Task: estimate the r2SCAN result for the (110) surface of K2MnH6 [Fm-3m] (5.7 Å film).
Answer: E_surf 0.2 J/m²

Task: estimate the r2SCAN result for CuIn3 (010) [P2_1/m] (15.8 Å film).
Answer: calculated Eg 0.0 eV

Task: estimate the PET-MAD-S 1.6 (machine-learned potential) result for francium astatide [Pm-3m].
Answer: longitudinal wave velocity of the polycrystalline aggregate 1.418 km s⁻¹, polycrystalline shear wave velocity 0.897 km s⁻¹ and Debye temperature from elastic constants 75.01 K

Task: estimate the MS-B86bl result for the (311) surface of YbAl3 [Pm-3m] (7.6 Å film) (remark: 4f levels left out).
Answer: calculated Eg 0.0 eV
In the lab, bulk YbAl3 (Pm-3m) shows a band gap of 0 eV (a metal, no gap).

Q: What does vdW-DF-C09 give for the (110) surface of Rh2NiGe [Fm-3m] (4.2 Å film) (remark: doubtful: it includes the strain energy of another functional's geometry)?
A: The E_surf is 2.2 J/m².

Q: What does TASK give for Ca2Zn3Al [Cm]?
A: The density of electronic states g(E) within roughly 0.4 eV on either side of the Fermi level is 0.379 states/eV per atom.

Q: What does HSE06 give for ZrAgZnSn [Pmmm]?
A: The density of electronic states g(E) within roughly 0.4 eV on either side of the Fermi level is 0.290 states/eV per atom.

Q: What does r2SCAN give for the neutral V_{O} defect (4-fold site) in CdZnGeO4 [Cmcm] (28-atom cell, from the pure elements)?
A: The formation energy is 3.9 eV.

Q: What does r2SCAN give for the neutral H_{i} defect in TaNb5P6 [C2] (36-atom cell)?
A: The maximum host-atom displacement Δr_max is 0.037 Å.

Q: What does PBEsol give for the neutral Mg_{i} defect in SrMg2WN4 [Pmn2_1] (32-atom cell, from the pure elements)?
A: The formation energy is 3.9 eV.

Task: estimate the r²SCAN+D3(BJ) result for Mg substituting for Bi in Bi4Si3O12 [I-43d] (1 in 8).
Answer: energy of substitution -0.7 eV

Task: estimate the HSE06 result for a neutral B interstitial in CaIn3 [P63/mmc] (24-atom cell, Ca-rich) (remark: doubtful: it includes the strain energy of another functional's geometry).
Answer: formation energy 2.2 eV

Task: estimate the HSE06 result for the neutral O_{i} defect in Ag2GaAl6 [C2/m] (27-atom cell) (remark: doubtful).
Answer: density of electronic states g(E) within roughly 0.4 eV on either side of the Fermi level 0.319 states/eV per atom

Q: What does PBEsol give for SrCaIrAuIn4 [P1]?
A: The volume is 23 Å^3/atom.

Q: What does HSE06 give for MgHgZn2SeS3 [Cm]?
A: The volume is 23 Å^3/atom.

Q: What does HSE06 give for a neutral Zn vacancy (site 1 of 2) in Mg3Cd2Zn2O7 [Cm] (42-atom cell, from the pure elements) (remark: doubtful: it includes the strain energy of another functional's geometry)?
A: The formation energy is 7.2 eV.